We ran HSE06 on NiAs-type magnesium telluride (space group No. 194) and found that its theoretical maximum bandgap in the neighbourhood of the Fermi energy is 1.493 eV and its theoretical ε(lowest unoccupied) − ε(highest occupied) is 1.493 eV. Experimentally, MgTe (F-43m) has a band gap of 3.6 eV. We ran BLYP+D3(BJ) on Te incorporated on the Se sublattice (TeSe) (site 1 of 3) in a sheet of gallium monoselenide (GaSe) (1 in 18) and found that its theoretical maximum bandgap in the neighbourhood of the Fermi energy is 1.907 eV and its theoretical ε(lowest unoccupied) − ε(highest occupied) is 1.907 eV. We ran HSE06 on La incorporated on the Ba sublattice (LaBa) in Ba6O8Zr (space group No. 139) (1 in 12) and found that its theoretical maximum bandgap in the neighbourhood of the Fermi energy is 3.941 eV and its theoretical ε(lowest unoccupied) − ε(highest occupied) is 0.000 eV. We ran PBEsol+U on Cu substituting for Ge in alpha-cristobalite GeO2 (space group P41212) (1 in 8) and found that its theoretical maximum bandgap in the neighbourhood of the Fermi energy is 2.507 eV and its theoretical ε(lowest unoccupied) − ε(highest occupied) is 0.516 eV. Measurements on undoped GeO2 (rutile, P42/mnm) find a band gap of 4.68 eV (10 K, optical absorption). When Co incorporated on the Cd sublattice (CoCd) in dicadmium stannate (Cd2SnO4) (space group No. 55) (1 in 8) is calculated with GW (G0W0 from r2SCAN) (remark: doubtful), the theoretical maximum bandgap in the neighbourhood of the Fermi energy is 0.654 eV. When CGe3Si4 (space group No. 5) is calculated with HSE06, the theoretical maximum bandgap in the neighbourhood of the Fermi energy is 0.979 eV and the theoretical ε(lowest unoccupied) − ε(highest occupied) is 0.979 eV. We ran DD-r2SCANH on zinc orthosilicate-V (space group No. 74) and found that its theoretical maximum bandgap in the neighbourhood of the Fermi energy is 5.639 eV and its theoretical ε(lowest unoccupied) − ε(highest occupied) is 5.639 eV. In experiments on Zn2SiO4 (willemite, R-3), the band gap is 5.4 eV. We ran mTASK on a neutral Cs interstitial in Cs2Hg3Se4 (space group C2/m) (36-atom cell) and found that its theoretical maximum bandgap in the neighbourhood of the Fermi energy is 1.236 eV and its theoretical ε(lowest unoccupied) − ε(highest occupied) is 0.425 eV. When undoped Cs2Hg3Se4 (Ibam) is measured, the band gap is 2.6 eV. When a neutral Ti-on-Ag antisite (site 2 of 2) in K2Ag2TiSe4 (space group C222) (36-atom cell) is calculated with DD-RSH-CAM (remark: doubtful), the theoretical maximum bandgap in the neighbourhood of the Fermi energy is 3.020 eV, the theoretical ε(lowest unoccupied) − ε(highest occupied) is 3.020 eV, the cell spin magnetic moment is 1 μB and the largest on-site spin moment is 0.810 μB. When sphalerite zinc monoselenide is calculated with HSE06, the theoretical maximum bandgap in the neighbourhood of the Fermi energy is 2.429 eV and the theoretical ε(lowest unoccupied) − ε(highest occupied) is 2.429 eV. Measurements on it find a band gap of 2.8 eV (cubic). When As incorporated on the S sublattice (AsS) in Cu2S2Se2SiZn (space group No. 5) (1 in 8) is calculated with HSE06, the theoretical maximum bandgap in the neighbourhood of the Fermi energy is 1.319 eV and the theoretical ε(lowest unoccupied) − ε(highest occupied) is 0.000 eV. When Hg substituting for Cd (site 2 of 3) in Cd3Zn2S3Te2 (space group Cm) (1 in 9) is calculated with GW (G0W0 from HSE06), the theoretical maximum bandgap in the neighbourhood of the Fermi energy is 1.595 eV and the theoretical ε(lowest unoccupied) − ε(highest occupied) is 1.595 eV. When B incorporated on the C sublattice (BC) in C2SiTi (space group No. 115) (1 in 16) is calculated with optB88-vdW, the theoretical maximum bandgap in the neighbourhood of the Fermi energy is 0.319 eV and the theoretical ε(lowest unoccupied) − ε(highest occupied) is 0.319 eV. We ran HSE06 on P incorporated on the Se sublattice (PSe) (site 4 of 8) in AlCu4Ga3Se8 (space group No. 1) (1 in 16) and found that its theoretical maximum bandgap in the neighbourhood of the Fermi energy is 1.406 eV and its theoretical ε(lowest unoccupied) − ε(highest occupied) is 0.000 eV. When Ti incorporated on the Sn sublattice (TiSn) in AgCuSnTe4Zn (space group No. 82) (1 in 4) is calculated with HSE06, the theoretical maximum bandgap in the neighbourhood of the Fermi energy is 0.835 eV and the theoretical ε(lowest unoccupied) − ε(highest occupied) is 0.835 eV. We ran SCAN+rVV10 on Te incorporated on the S sublattice (TeS) (site 1 of 2) in Pt3S4Se4Sn (space group No. 164) (1 in 16) and found that its theoretical maximum bandgap in the neighbourhood of the Fermi energy is 0.582 eV and its theoretical ε(lowest unoccupied) − ε(highest occupied) is 0.582 eV.